Calculated properties

When ordered PtS1.4Se0.6 in P3m1 (+0.8% strain applied along the [1-100] axis) is calculated with rev-vdW-DF2, the average lateral strain is -0.351 %.

When ScTiCo4 in F-43m (lattice parameters set to ScZrCo4 values) is calculated with DFT (r2SCAN) (remark: doubtful), the magnetization M is 0.63 μB/atom.

We ran DFT-PBEsol on SrSnO2 in P21/m (shear strain of +0.75% between the [001] and [010] directions) and found that its electron effective mass m* is 0.95 m0.

We ran rev-vdW-DF2 on ordered W0.25Mo0.75Te2 in Pmm2 ((010) in-plane biaxial strain of +1.6%, no out-of-plane cell relaxation) (remark: doubtful) and found that its E(ε) − E(0) is 5.941 meV per atom.

We ran GW (G0W0 from PBE) on ScInO3 in R3c and found that its calculated direct band gap is 4.001 eV.

When MnFe2Pt in Pmm2 is calculated with DFT-PBE, the density of states N(E) averaged over approximately E_F ± 0.2 eV is 0.813 states/eV per atom, the spin polarisation near the Fermi level is -15.12 % and the maximum local spin moment is 3.335 μ_B.

We ran DFT (LDA) on α-MgSO4 and found that its calculated direct band gap is 5.640 eV.

We ran DFT-PBEsol on Sc2PCl3 in P4/mmm and found that its calculated band gap is 0.00 eV.

When YInGaN3 in Imm2 is calculated with PET-OMAD-S (machine-learned potential), the minimum optical phonon frequency ω_min at the Γ point (imaginary modes negative) is -175.1 cm⁻¹.

When NaLaSn2O6 in Pmm2 is calculated with DFT-PBE (remark: doubtful), the harmonic average of the effective mass of holes over crystal directions is 2.005 m0.

Measurements on TiC (Fm-3m) find a volume of 10.13 Å³/atom (diffraction). When zinc-blende TiC is calculated with DFT-PBEsol, the mean atomic volume is 12.9 Å³/atom.

We ran PBE+D3(BJ) on W4SSe7 in P3m1 (+2% biaxial strain in the (0001) plane) and found that its lattice parameter along the a axis is 3.325 Å, its lattice constant c is 25.20 Å, its mass density is 9.085 g/cc, its avg. NN distance r_NN is 2.526 Å, its shortest S–neighbor distance in the first coordination shell is 2.438 Å and its maximum first-shell S–neighbour separation r_max is 2.438 Å.

When Sr6GaN5 in P63/mcm (+1% biaxial strain in the (0001) plane) is calculated with DFT-PBEsol, the strain perpendicular to the (0001) plane is -0.431 %.

We ran DFT-PBE on W3Re in Pm-3n and found that its mean atomic volume is 15.8 Å³/atom.

We ran PET-OMat-S (machine-learned potential) on ordered Sn0.5GeSi1.5N4 in C2 ((001)-plane biaxial strain: -2.4%) and found that its mean atomic volume is 10.9 Å³/atom.

We ran MS2 on TiZr2TaSi4 in Pmm2 and found that its density of states N(E) averaged over approximately E_F ± 0.2 eV is 0.530 states/eV per atom.